Within HSE06+BSE, wolframite-type magnesium molybdate (-1.2% biaxial strain in the (001) plane) is found to have an exciton binding energy (lowest direct state) of 0.745 eV, a first bright exciton energy E_X of 3.330 eV and a RI at 589 nm (incl. excitons) of 2.382. In the lab, unstrained MgMoO4 (C2/m) shows a refractive index of 1.82 (powder, at 589 nm, least principal value, grain immersion in white light).